r2SCAN gives the MgCd2S3(100) surface (Pmn21) (6.1 Å thick film) an electron affinity of 3.61 eV.
PBE predicts that MgCdZn2O4 (Amm2) has a calculated smallest direct gap of 0.763 eV.
r2SCAN gives the LaGeSn(100) surface (I-4m2) (6.5 Å thick film) a work function of 3.18 eV.
PBEsol predicts that Mg_Sn (q = 0) in LiMgPtSn (F-43m) (supercell of 32 atoms) has a mean outward shift of the defect site's first shell of neighbours of 0.009 Å and a largest shift of a host atom of 0.020 Å.
PBE gives Ga_Mg in ordered Mg2Sn0.5Si0.5O4 (F-43m) (substituted fraction x = 1/8) a calculated widest gap near the Fermi level of 2.260 eV and a calculated gap between filled and empty levels of 0.000 eV.
PBE predicts that ScIn2Al3N6 (P3m1) has a hole mass (harmonic mean over directions) of 0.508 m_e, a shear modulus (Hill average) of 65.91 GPa, a Young's modulus (Hill average) of 172.9 GPa, an elastic constant C11 of 252.4 GPa, an elastic constant C12 of 101.4 GPa and an elastic constant C13 of 102.0 GPa.
PBE gives a neutral C vacancy in HfC (P63/mmc) (32-atom cell, C-rich) (remark: doubtful) a formation energy of 1.95 eV.
PBEsol predicts that W2Pt4NiSi5 (Pm) has a formation energy of -0.45 eV per atom.
optB88-vdW predicts that In2GaSb3 (P3m1) has a density of states within about 0.4 eV of the Fermi level of 0.051 states/eV per atom.
Measurements on Ni0.5Pt0.5 (alloy, Fm-3m) find an ordered moment of 0.28 μB (for Ni, magnetic diffuse neutron scattering). PBE predicts that L10 NiPt (P4/mmm) has a density of states within about 0.4 eV of the Fermi level of 1.421 states/eV per atom, a spin polarisation near the Fermi level of -36.62 % and a largest spin moment on one atom of 0.697 μB.
PBEsol gives RbAgF3 (I4/mcm) a density of states within about 0.4 eV of the Fermi level of 0.267 states/eV per atom.
PET-OMAD-S (machine-learned potential) predicts that the Sr2MgH6(10-10) surface (P-3m1) (4.7 Å thick film) has a surface energy of 0.75 J/m².
LDA gives the ordered Cd0.5Hg0.5S0.5Se0.5(11-20) surface (P3m1) (6.3 Å thick film) a surface energy of 0.37 J/m².
PBEsol predicts that a (001)-cut slab of Fe2CoO3 (thickness ≈ 13 Å, Ni substituted for the outermost Fe) has a work function of 4.40 eV.
PBE+D3(BJ) gives Bi substituting for Te in Sb2Se2Te (R3m) (under +2% of biaxial strain in the (0001) plane, 14.3% Bi) a lattice constant a of 4.189 Å, a lattice constant c of 27.91 Å, a mean distance from the doped site to its 3 nearest neighbours of 3.030 Å and a change in volume per atom of -0.278 %.
SCAN gives Sb_Se (site 2 of 3) in SnPt2Se6 (P-3m1) (16.7% Sb-doped) a density of states within about 0.4 eV of the Fermi level of 0.229 states/eV per atom.